Calculated properties

According to PBEsol, CsK2CuSi4 in Ama2, orthorhombic has an enthalpy of formation of -0.05 eV/atom. According to r2SCAN+rVV10, SbTe in Fm-3m, cubic has a width of the hyperbolic energy window of 0.00 eV, a chroma of 3, a color coordinate L* of 96, a CIE a* of 1, a yellowness (b*) of 2 and a minimum plasma frequency over polarization directions of 10.41 eV. At the HSE06 level, antiperovskite Sr3SbN in Pm-3m shows a theoretical band gap E_g of 0.96 eV. As measured, it has a band gap of 1.15 eV (powder, diffuse reflectance). According to r2SCAN, from the optical spectrum, PdTe5 in P2/m, monoclinic has an ω_p,intra of 4.53 eV. At the r2SCAN level, Y2Co3Al9 in Cmcm shows a net magnetization of 0.00 Bohr magnetons per atom. At the r2SCAN level, NaLiPd2 in P-6m2, hexagonal shows an enthalpy of formation of -0.23 eV/atom. At the rev-vdW-DF2 level, K2MgPdF6 in C2/m (no spin) shows a V/N of 15.3 Å3/atom. According to HSE06, ThAgAsO in P4/nmm, tetragonal has a theoretical band gap E_g of 0.41 eV. At the r2SCAN+rVV10 level, BaPbCl2F2 in P4mm, tetragonal shows a V/N of 21.4 Å3/atom. At the vdW-DF3-opt2 level, TiTeS in P-3m1 shows a net magnetization of 0.00 Bohr magnetons per atom. At the r2SCAN, of the electrons alone, at long wavelengths level, KBiO2 in C2/c, monoclinic shows an optical refractive index of 1.990 and a birefringence of 0.311. At the r2SCAN, harmonic level, LaPtSb in F-43m, cubic (element: Pt) shows a lowest Γ-point optical phonon frequency (r2SCAN, negative if imaginary) of 79 1/cm, a max. phonon frequency at q = 0 (r2SCAN, without NAC) of 152 1/cm, a r2SCAN frequency of the softest cell-doubling mode (imaginary shown as negative) of 38 1/cm, a phonon ω_min (r2SCAN, negative if imaginary, else 0) of 0 1/cm, a maximum phonon frequency (r2SCAN) of 169 1/cm and a ⟨ω_ph⟩ (r2SCAN) of 99 1/cm.